First-principles data

According to HSE06, the (11-20) surface of SrGe2 in P-3m1 (10.3 Å film) has a computed electronic band gap of 0.00 eV.

At the HSE06@PBE level, an atomically thin sheet of epsilon-InSe in P6̄m2, #187 (number of layers: 1) shows a computed direct gap E_g,dir of 2.372 eV. Experimentally, InSe (P-6m2) has an optical gap of 1.9 eV (film, 2 layers, 300 K, photoluminescence).

According to PBEsol, the (11-20) surface of SnCSi6 in R3m (11.2 Å film) has a surface energy γ of 0.90 J/m^2.

At the PBE+D3(BJ) level, a sheet of BiSbS3 in Cm (2 layers) shows a mean distance to the closest neighbouring atom of 2.570 angstrom, a separation of the outermost nuclei along the surface normal of 15.48 angstrom and a mean spacing of neighbouring layers of 8.887 angstrom.

According to PBEsol, the (100) surface of GeSi4 in C2/m (16.9 Å film, hydrogen-capped) (remark: doubtful: it includes the strain energy of another functional's geometry) has an excess energy per unit surface area vs. the bulk and free H₂ molecules of 0.288 J/m^2.

At the r2SCAN level, Br6 Cs2 Pb1 Sn1 in Fm3̄m, #225 shows a V/N of 40.7 Å³/atom.

According to HSE06, In1 O3 Sc1 in P3m1, #156 has a computed electronic band gap of 3.63 eV.

At the MACE-MPA-0 (machine-learned potential) level, a (110)-oriented L10 IrV surface (d_slab = 7.7 Å) shows a surface energy γ of 2.88 J/m^2.

At the MACE-MPA-0 (machine-learned potential) level, Hg4 S4 Se1 Te3 Zn4 in P3m1, #156 shows a V/N of 27.6 Å³/atom.

According to r2SCAN, W4GeSi7 in Amm2 has an electronic DOS in a window of about ±0.4 eV centered on the Fermi energy of 0.112 states/eV per atom.

At the r2SCAN level, Ge1 Si8 Sn3 in C2, #5 shows an electron effective mass of 0.28 m_0.

At the PBE level, a (112̄0)-oriented ordered Ta₀.₅Nb₀.₅C surface in P6̄m2, #187 (d_slab = 7.4 Å) shows a mean distance to the closest neighbouring atom of 2.086 angstrom, a film thickness t from the outermost nuclear positions of 6.000 angstrom and a minimum nearest-neighbour distance of 2.027 angstrom.